formula  symmetry  case  observed  functional  remark  result
NiPt3  P4/mmm  -  -  OFR2  not the ground state  density of states within about 0.2 eV of the Fermi level 1.209 states/eV per atom; mean Fermi velocity 3.673 10⁵ m/s; spin polarisation near the Fermi level -13.36 %; largest spin moment on one atom 0.891 μB
Cu₃CS₄  No. 121  -  -  r2SCAN meta-GGA  doubtful: the average over energy may be far from the value at the Fermi level itself, and can even change the other way  density of states within about 0.2 eV of the Fermi level 0.627 states/eV per atom
InPbSb  No. 186  in the InSnSb lattice  -  DFT (PBEsol)  -  density of states within about 0.2 eV of the Fermi level 0.392 states/eV per atom
SnGe₄C  No. 8  -  -  HSE06 hybrid DFT  -  density of states within about 0.2 eV of the Fermi level 0.061 states/eV per atom
Co2B  I4/mcm  -  ordered moment 0.76 μB (tetragonal I4/mcm, for Co, magnetization)  DFT-LDA  -  density of states within about 0.2 eV of the Fermi level 1.076 states/eV per atom; spin polarisation near the Fermi level -46.94 %; largest spin moment on one atom 0.791 μB; magnetocrystalline anisotropy (positive for an easy axis) -0.010 meV/atom; magnetocrystalline anisotropy per volume (positive for an easy axis) -0.192 MJ/m³; orbital moment of the most magnetic element 0.027 μB
TaNi₃  No. 221  -  -  DFT-LDA  -  density of states within about 0.2 eV of the Fermi level 1.999 states/eV per atom; mean Fermi velocity 1.388 10⁵ m/s
InAl₂  No. 164  -1% equibiaxial strain in (0001)  -  vdW-DF-cx  -  density of states within about 0.2 eV of the Fermi level 0.417 states/eV per atom; mean Fermi velocity 12.92 10⁵ m/s
Ag₃Sn  No. 194  -  -  SCAN  -  density of states within about 0.2 eV of the Fermi level 0.258 states/eV per atom
Ta2TiSi2C5  P3m1  at 10 GPa  -  HSE06 hybrid DFT  -  density of states within about 0.2 eV of the Fermi level 0.203 states/eV per atom
CrTi₃C₂N₂  No. 156  in the CrMo₃C₂N₂ lattice  -  r2SCAN meta-GGA  -  density of states within about 0.2 eV of the Fermi level 0.409 states/eV per atom
Zr₂Mo₂C₃N  No. 166  -  -  DFT (PBEsol)  -  density of states within about 0.2 eV of the Fermi level 0.373 states/eV per atom
LaAuGe  No. 194  -  -  DFT (PBEsol)  -  density of states within about 0.2 eV of the Fermi level 0.555 states/eV per atom
Sr2Rh2Pt  Immm  on the lattice of Sr2Rh2Ni  -  DFT-LDA  -  density of states within about 0.2 eV of the Fermi level 0.877 states/eV per atom
La₂Ni₃MnPb₄  No. 115  -  -  DFT-LDA  not the ground state  density of states within about 0.2 eV of the Fermi level 0.723 states/eV per atom; largest spin moment on one atom 3.424 μB
MnRhCoSi  No. 216  -1% equibiaxial strain in (001)  -  WC  -  density of states within about 0.2 eV of the Fermi level 0.290 states/eV per atom; mean Fermi velocity 5.538 10⁵ m/s; spin polarisation near the Fermi level 77.82 %; largest spin moment on one atom 3.212 μB
CoNi₃Al₂  No. 99  -  -  r2SCAN meta-GGA  -  density of states within about 0.2 eV of the Fermi level 0.516 states/eV per atom; spin polarisation near the Fermi level -15.19 %; largest spin moment on one atom 1.566 μB
SiMnSe₄  No. 12  +1% equibiaxial strain in (100)  -  rVV10  -  density of states within about 0.2 eV of the Fermi level 0.233 states/eV per atom; spin polarisation near the Fermi level -17.26 %; largest spin moment on one atom 2.860 μB; energy relative to the unstrained cell 1.508 meV/atom; mean in-plane stress, positive in tension 1.159 GPa
MnCo₄Pd₄  No. 139  -  -  DFT (PBEsol)  -  density of states within about 0.2 eV of the Fermi level 0.981 states/eV per atom; spin polarisation near the Fermi level -54.38 %; shear modulus (Hill average) 72.56 GPa; Young's modulus (Hill average) 193.2 GPa; elastic constant C11 316.5 GPa; elastic constant C12 94.48 GPa
Sc3PtCu2Al3  P-62m  -  -  HSE06 hybrid DFT  -  density of states within about 0.2 eV of the Fermi level 0.355 states/eV per atom
ScLi₄Sn  No. 216  -  -  WC  -  density of states within about 0.2 eV of the Fermi level 0.843 states/eV per atom
As₂Sb₂Te₃  No. 166  -  -  r²SCAN+rVV10  doubtful  density of states within about 0.2 eV of the Fermi level 0.122 states/eV per atom
Si₅CSn₄  No. 160  -  -  r2SCAN meta-GGA  -  density of states within about 0.2 eV of the Fermi level 0.061 states/eV per atom
AgScInAl  Pmmm  +1.5% uniaxial strain along [010]  -  r2SCAN meta-GGA  -  density of states within about 0.2 eV of the Fermi level 0.497 states/eV per atom; mean Fermi velocity 6.466 10⁵ m/s; energy relative to the unstrained cell 1.401 meV/atom; uniaxial stress, positive in tension 1.618 GPa
Ti₄AuTl₃  No. 123  -  -  DFT (PBEsol)  -  density of states within about 0.2 eV of the Fermi level 0.893 states/eV per atom; shear modulus (Hill average) 51.08 GPa; Young's modulus (Hill average) 133.2 GPa; elastic constant C11 172.0 GPa; elastic constant C12 69.09 GPa; elastic constant C13 96.30 GPa